We ran PBEsol on CdHgS2 (Pna21) (+1.5% biaxial strain in the (001) plane) and found that its energy relative to the unstrained structure is 3.313 meV atom⁻¹ and its average of the two in-plane principal stresses (tension taken as positive) is 1.409 GPa.
When ordered Sb2Se0.5S0.5 (#164) (using the Bi4SeS cell parameters) is calculated with LDA, the near-Fermi-level density of states (DOS, window half-width ≈ 0.4 eV) is 0.532 states/eV per atom.
When HfCo2Ga (P4/mmm) is calculated with PBEsol, the near-Fermi-level density of states (DOS, window half-width ≈ 0.4 eV) is 0.747 states/eV per atom and the energy relative to the Fm-3m ordering is 86.08 meV atom⁻¹.
We ran HSE06 on RbKCdO2 (#107) (under biaxial strain of +3% in the (001) plane) and found that its theoretical electronic band gap is 3.0 eV.
When SrPdSn3 (#107) is calculated with OFR2, the near-Fermi-level density of states (DOS, window half-width ≈ 0.2 eV) is 0.340 states/eV per atom.
When ordered TaMo0.5W0.5Co4 (#115) is calculated with PBEsol (remark: doubtful: two programs disagree under PBEsol), the 589 nm reflectivity is 54.70 %, the 589 nm extinction coefficient is 3.153 and the 193 nm extinction coefficient is 2.276.
We ran HSE03 on Sr2ScTaO6 (#123) and found that its theoretical electronic band gap is 2.4 eV.
When Co3Ni (#187) (at a pressure of 4 GPa) is calculated with WC (remark: doubtful: differences from other cells or methods may come from unequal k-meshes, smearings or other settings), the spin-orbit-induced magnetic anisotropy energy (positive for an easy axis) is 0.008 meV atom⁻¹ and the uniaxial magnetocrystalline anisotropy constant K_u (positive for easy axis) is 0.123 MJ/m³.
When CdNi5 (#65) is calculated with r2SCAN, the magnetic moment is 0.5 μB per atom.
When Ba3ZrTi2O9 (#65) (at a pressure of 6 GPa) is calculated with rigid-ion Morse (force field), the mean atomic volume is 13 Å³/atom.
We ran PBEsol on ScInO3 (P2/m) and found that its theoretical electronic band gap is 1.5 eV.
When Cu2HgPbSeTe3 (#8) is calculated with N12, the mean atomic volume is 29 Å³/atom.
When Ag2CuS2 (#14) is calculated with PBEsol, the mean atomic volume is 17 Å³/atom.
When Pb4ZnS5 (#166) (using the Pb4CdS5 cell parameters) is calculated with r2SCAN, the m_h* (harmonic average over directions) is 0.203 m₀.
We ran MACE-MPA-0 (machine-learned potential) on MnIr2Al3 (#123) (under biaxial strain of -2.4% in the (110) plane) and found that its mean atomic volume is 13 Å³/atom.
We ran HISS on EuSi2 (europium disilicide) (#141) and found that its magnetic moment is 2.3 μB per atom.
We ran WC on Ba6SnO8 (#225) and found that its bulk modulus B is 80 GPa.
When MnFe3Ni12 (#123) (+1% [110] uniaxial strain) is calculated with HSE06, the near-Fermi-level density of states (DOS, window half-width ≈ 0.4 eV) is 0.170 states/eV per atom, the spin polarization near E_F is 15.72 % and the maximum atom-resolved spin moment is 3.881 μ_B.
We ran r2SCANh on KZnAs (P63/mmc) (on the lattice of RbZnAs) and found that its theoretical electronic band gap is 0.9 eV.
We ran PET-OMat-S (machine-learned potential) on MgIn2Se4 (magnesium indium selenide) (#111) and found that its E_form is -0.7 eV atom⁻¹.
We ran WC on HfO2 (hafnium oxide) (#137) (+1.6% [110] uniaxial strain) (remark: doubtful) and found that its m_h* (harmonic average over directions) is 1.531 m₀.
We ran HSE06 on C13H11Br2N2Sb (#8) and found that its mean atomic volume is 15 Å³/atom. When C13H11Br2N2Sb (Cm) is measured, the volume is 12.23 Å³/atom (120 K, diffraction).
We ran HISS on Ga5Sb2AsTe3 (Pmm2) and found that its theoretical electronic band gap is 0.7 eV.
When L10 iron platinum is calculated with PBEsol+SOC, the magnetic moment is 1.6 μB per atom. As measured, FePt (P4/mmm) has a net moment of 1.7 μB/atom.
We ran HSE06 on Hg3GeS2Se2 (#65) (remark: doubtful: it includes the strain energy of another functional's geometry) and found that its E_form is -0.1 eV atom⁻¹.
When In2O (indium suboxide) (#164) is calculated with LDA (remark: doubtful: it includes the strain energy of another functional's geometry), the E_form is -0.8 eV atom⁻¹.
When ScNiO3 (#62) (opposite spins on successive (110) layers) is calculated with PBEsol, the magnetic moment is 0.0 μB per atom.
When Mg3V2O8 (R-3m) is calculated with PET-OMAD-S (machine-learned potential), the mean atomic volume is 11 Å³/atom.
When Ca2MgPd4Ga3 (#115) is calculated with PBEsol, the E_form is -0.7 eV atom⁻¹.
We ran PBEsol on CsScH2P2O8 (#14) (+4.5% [100] uniaxial strain) (remark: without LO-TO splitting) and found that its highest Γ-point phonon frequency is 3386 cm-1.
When MnSb4Se7 (#12) (FM configuration) is calculated with HSE06, the magnetic moment is 0.4 μB per atom.
We ran TASK on ordered Cd0.75Zn0.25S0.5Te0.5 (#160) (under biaxial strain of +0.5% in the (0001) plane) and found that its theoretical electronic band gap is 1.4 eV.